DFT results

According to DFT (PBEsol), Ni<sub>3</sub>Ag<sub>3</sub>Sn<sub>2</sub> [No. 187] has an average volume per atom of 15 Å³ per atom.
At the r2SCAN meta-GGA level, Li<sub>2</sub>Ba<sub>2</sub>PAs [No. 187] shows an average volume per atom of 26 Å³ per atom.
According to DFT-LDA, Zn4S2SeTe [Pm] (-0.8% uniaxial strain along [100]) has an average volume per atom of 21 Å³ per atom.
According to MS-B86bl, CsNaTe [No. 187] has an average volume per atom of 46 Å³ per atom.
According to PET-OMat-S (machine-learned potential), ZrNi<sub>2</sub>In<sub>3</sub> [No. 191] has an average volume per atom of 19 Å³ per atom.
According to PET-OMat-S (machine-learned potential), SrZnSn [No. 194] has an average volume per atom of 28 Å³ per atom.
According to r2SCAN meta-GGA, ZnCd<sub>3</sub>S<sub>4</sub> [No. 121] has an average volume per atom of 24 Å³ per atom.
When unstrained CuInS2 (I-42d) is measured, the volume is 21.20 Å³/atom (diffraction). At the DFT-LDA level, CuAu-ordered CuInS<sub>2</sub> [No. 115] ((001)-plane biaxial strain: -1%) shows an average volume per atom of 20 Å³ per atom.
At the r2SCAN meta-GGA level, BaCo<sub>2</sub>Si<sub>2</sub> [No. 139] shows an average volume per atom of 19 Å³ per atom.
According to AM05, Sr<sub>2</sub>CdO<sub>3</sub> [No. 44] ((001)-plane biaxial strain: +0.8%) has an average volume per atom of 16 Å³ per atom.
At the BLYP level, TaRh [No. 123] shows an average volume per atom of 17 Å³ per atom.
At the HSE12+SOC level, CaRuSi<sub>2</sub> [No. 123] shows an average volume per atom of 16 Å³ per atom.
As measured, NbCo2 (Fd-3m) has a volume of 12.95 Å³/atom (diffraction). According to HSE12s, C15 NbCo2 [Fd-3m] has an average volume per atom of 12 Å³ per atom.
According to DFT (PBEsol), Zn2Sn2As3Sb [C2] has an average volume per atom of 26 Å³ per atom.
Experiment gives unstrained HgS (P3221) a volume of 23.55 Å³/atom (diffraction). At the r²SCAN+D3(BJ) level, α-HgS (-0.75% [0001] uniaxial strain) shows an average volume per atom of 24 Å³ per atom.
According to rigid-ion Morse (force field), Sr2TiSnO6 [C2/m] (remark: doubtful) has an average volume per atom of 13 Å³ per atom.
According to BLYP+D3(BJ), Cd<sub>4</sub>Mg<sub>2</sub>Se<sub>5</sub>Te [No. 8] has an average volume per atom of 29 Å³ per atom.
According to AM05, CdHfF<sub>6</sub> [No. 225] has an average volume per atom of 19 Å³ per atom.
As measured, ZnP2 (P43212) has a volume of 19.99 Å³/atom (diffraction). At the PET-OMat-S (machine-learned potential) level, α-ZnP2 [P43212] shows an average volume per atom of 20 Å³ per atom.
At the r2SCAN meta-GGA level, Ba<sub>2</sub>Mg<sub>2</sub>Te<sub>3</sub>Se [No. 6] shows an average volume per atom of 32 Å³ per atom.
At the DFT (PBEsol) level, KNaNb2O6 [Pm] (-1.5% biaxial strain in the (001) plane) shows an average volume per atom of 12 Å³ per atom.
At the vdW-DF3-opt1 level, AgCuHgGeTe<sub>4</sub> [No. 82] shows an average volume per atom of 30 Å³ per atom.
According to PET-OMat-S+D3(BJ) (machine-learned potential), Be4SeO7 [F-43m] has an average volume per atom of 9 Å³ per atom.
According to r2SCAN meta-GGA, ErPt<sub>5</sub> [No. 191] has an average volume per atom of 18 Å³ per atom.
According to r2SCAN meta-GGA, TaAlSeCl<sub>4</sub> [No. 5] has an average volume per atom of 30 Å³ per atom.
At the DFT (PBEsol) level, CdZn<sub>6</sub>Se<sub>7</sub> [No. 160] shows an average volume per atom of 23 Å³ per atom.
According to HSEsol, Cd6HgSe3Te4 [R3m] has an average volume per atom of 31 Å³ per atom.
At the SCAN+rVV10 level, Ru<sub>2</sub>GeZn [No. 123] shows an average volume per atom of 13 Å³ per atom.
At the HSE03 level, Pd<sub>5</sub>Ge [No. 12] shows an average volume per atom of 15 Å³ per atom.
According to PET-MAD-S 1.6 (machine-learned potential), Al<sub>2</sub>Se<sub>5</sub> [No. 87] ((001)-plane biaxial strain: -0.5%) has an average volume per atom of 25 Å³ per atom.
At the DFT (PBEsol) level, RbTaN<sub>2</sub> [No. 166] shows an average volume per atom of 14 Å³ per atom.
At the DFT (PBEsol) level, GeSi2 [Imma] shows an average volume per atom of 21 Å³ per atom.